Computed values

| Compound | Symmetry | System | Theory | Cell volume per atom [A^3/atom] | expt. |
|---|---|---|---|---|---|
| BiNaSSe | I41md | under biaxial strain of -1.5% in the (110) plane | DFT-PBEsol | 23.9 | - |
| VSe | P63mc | - | PET-OMat-S (machine-learned potential) | 23.9 | VSe (P63/mmc): volume = 16.59 Å³/atom (diffraction) |
| InSc6N7 | R-3m | under biaxial strain of -1% in the (0001) plane | SevenNet-0 (machine-learned potential) | 11.5 | - |
| β-Ga2O3 | C2/m | - | GFN1-xTB (tight binding) | 11.2 | volume = 10.44 Å³/atom (273 K, diffraction) |